With r²SCAN, we obtain for Ti4VMo3C4 [R3m] a formation energy of -0.49 eV per atom. Calculations on Ga2Se3 [I41md] with GGA-PBEsol yield a lowest optical phonon at the zone centre (negative if imaginary) of 42.58 cm⁻¹, a mean electronic relative permittivity of 6.254, a long-wavelength refractive index (mean over directions) of 2.501 and a birefringence (extraordinary less ordinary index) of -0.101. When Ga2Se3 (F-43m) is measured, the refractive index is 2.7 (Wemple-DiDomenico fit to the index from reflectance below the gap). When Ga2Se3 (phase not stated) is measured, the electronic permittivity is 8.9. With WC, we obtain for Ru2NiAl3 [P-3m1] (under 2.5 GPa pressure) a density of states within about 0.2 eV of the Fermi level of 0.235 states/eV per atom. Calculations on Rh2MgIn [P4/mmm] with HSE03 yield a calculated band gap of 0.00 eV. With HSE, we obtain for SrCaTi2SnO8 [Cm] a formation energy of -2.87 eV per atom. Calculations on r-BN [R3m] (+2% uniaxial strain along [11-20], other dimensions held) with r2SCAN+rVV10 yield an energy relative to the unstrained cell of 9.657 meV/atom and a uniaxial stress, positive in tension of 17.76 GPa. Calculations on HgBe4S5 [I-4m2] (uniaxially strained by -2% along [110]) with HSE yield a calculated band gap of 3.03 eV. Calculations on CsKAg2ZrS4 [P2] (biaxially strained by -1.2% in the (010) plane) with r²SCAN yield a longest distance from S to its first shell of neighbours of 2.598 Å and a strain normal to the (010) plane of 0.559 %.